compound, symmetry, case, expt., functional, remark, result
Hf₄WCr, "P4/mmm, #123", -, -, r²SCAN, -, N(E) within ~0.2 eV of EF 1.254 states/eV per atom; DOS spin polarization near EF -0.08 %; maximum site-projected spin moment 3.149 μB
BaSrLaRuO₆, "R3, #146", -, -, GGA-PBEsol, not the ground state, magnetic moment per atom 0.30 μ_B/atom
ordered Ba₀.₅Sr₀.₅Te, "R-3m, #166", "ε = +3% along [11-20], all other strain components zero", -, GGA-PBEsol, -, static relative permittivity 12.8
B5N2P2As, I-4m2, at 2.5 GPa, -, r²SCAN, -, minimum optical phonon frequency ω_min at the Γ point (imaginary modes negative) 171.4 cm⁻¹
SrCu2O2, I41/amd, "+2% uniaxial strain along [001], other dimensions held", -, optB86b-vdW, -, "strain energy 3.335 meV per atom; uniaxial stress (+ tensile, − compressive) 3.774 GPa"
Sc₂RuPt, "P4/mmm, #123", (100) plane strained biaxially by +1%, -, HSE06, -, volume 17.1 Å³/atom
SiAsS, "P-1, #2", -, -, PET-MAD-S 1.6+D3(BJ) (machine-learned potential), -, volume 23.1 Å³/atom
La₂Ni₃Sn, "P-6m2, #187", same cell size and shape as La₂Ni₃Ge, -, HISS, -, N(E) within ~0.2 eV of EF 0.461 states/eV per atom
magnesium boronitride, "P6₃/m, #176", under 9 GPa, -, r2SCAN+D3(BJ), -, computed lowest direct band-gap energy E_dir 3.438 eV
Cu2GaBS4, I-4, -, -, LDA, doubtful, average electron effective mass 0.38 mₑ
Ti₂Ni, "I4/mmm, #139", -, -, r²SCAN, -, N(E) within ~0.2 eV of EF 0.703 states/eV per atom; average Fermi velocity 3.709 10⁵ m/s
BaLaN₄, "C2, #5", -, -, GGA-PBEsol, without LO-TO splitting, highest phonon wavenumber at q = 0 (without LO–TO splitting) 1468 cm⁻¹
Na2LiTaS4, P-42m, -, -, LDA, -, volume 33.3 Å³/atom
ordered ScGa₀.₅Al₁.₅, "R-3m, #166", -, -, HSE06, doubtful: it includes the strain energy of another functional's geometry, heat of formation -0.56 eV per atom
Ti3Ga, Pm-3n, -, Ti3Ga (P63/mmc): volume 16.54 Å³/atom (diffraction), SCAN, -, volume 16.1 Å³/atom
Ti₆HfAl, "P-6m2, #187", -, -, r²SCAN, -, computed band-gap energy 0.00 eV
IrPt₂Al₂, "P-3m1, #164", -, -, vdW-DF3-opt1, -, volume 15.2 Å³/atom
AlPb, "P4/mmm, #123", -, -, PET-OMAD-S (machine-learned potential), doubtful: the cell and its end members may not have kept one structure, enthalpy of mixing ΔH_mix with respect to pure Fm-3m lead and Fm-3m aluminum 261.8 meV per atom
CoNi₂Ga, "P4/mmm, #123", "ε = -3% along [001], all other strain components zero", -, r²SCAN, -, "N(E) within ~0.2 eV of EF 0.581 states/eV per atom; average Fermi velocity 2.915 10⁵ m/s; DOS spin polarization near EF -64.18 %; maximum site-projected spin moment 1.771 μB; strain energy 8.909 meV per atom; uniaxial stress (+ tensile, − compressive) -8.573 GPa"
CdHg2MgS4, Cm, -, -, GGA-PBEsol, -, average electron effective mass 0.09 mₑ
W₃Fe₅, "P4/mmm, #123", under 3 GPa, -, GGA-PBEsol, -, minimum optical phonon frequency ω_min at the Γ point (imaginary modes negative) 83.28 cm⁻¹
AuGaTe₂, "P1, #1", (001) plane strained biaxially by +1%, -, r2SCAN+D3(BJ), -, volume 29.8 Å³/atom
WCuNi₂, "I-4m2, #119", -, -, r²SCAN, -, N(E) within ~0.2 eV of EF 0.850 states/eV per atom; average Fermi velocity 2.316 10⁵ m/s
Au2CuSbSe4, I-42m, at 1.5 GPa, -, GGA-PBEsol, -, volume 24.4 Å³/atom